beryllium carbonate (space group Cc) | HSE06 | calculated energy gap: 7.12 eV
AgHgIS (space group Pmc2_1) | r2SCAN | formation energy: -0.29 eV per atom
cubic scandium sesquioxide | r2SCAN | V/N: 11.9 A^3/atom; vs measured: volume 11.80 Å³/atom (diffraction)
CoFeNiO4 (space group Cm) | r2SCAN+U | maximum local moment m_max: 3.94 μB | net magnetization: 0.32 T | ferromagnetic stabilization energy relative to the lowest competing magnetic order: -92 meV per magnetic atom
CuLuMgTe3 (space group R3m) | r2SCAN | V/N: 27.5 A^3/atom
Co4Sb2O7 (space group P3m1), element: Co | PBEsol+U+V (U and V by linear response) | largest magnetic moment on any atom calculated with PBEsol+U+V: 2.54 μB
K2TiReO6 (space group Fm-3m) | PBE | K_0: 169 GPa
Ba3Gd2Th5As10 (space group R-3m) | r2SCAN+rVV10 (remark: the magnetic order is undecided) | net spin moment: 0.00 μB per atom
MnFeSe2 (space group R3m) | HSE06 | calculated E_g^dir: 2.92 eV
Ba3GaS4Cl (space group I4/mcm) | r2SCAN | net spin moment: 0.00 μB per atom
C2FeNa2O6 (space group P-1) | r2SCAN+U | maximum local moment m_max: 3.47 μB | net magnetization: 0.00 T | ferromagnetic stabilization energy relative to the lowest competing magnetic order: -6 meV per magnetic atom
KTlPb2S3 (space group Pm) | r2SCAN+rVV10 | net spin moment: 0.00 μB per atom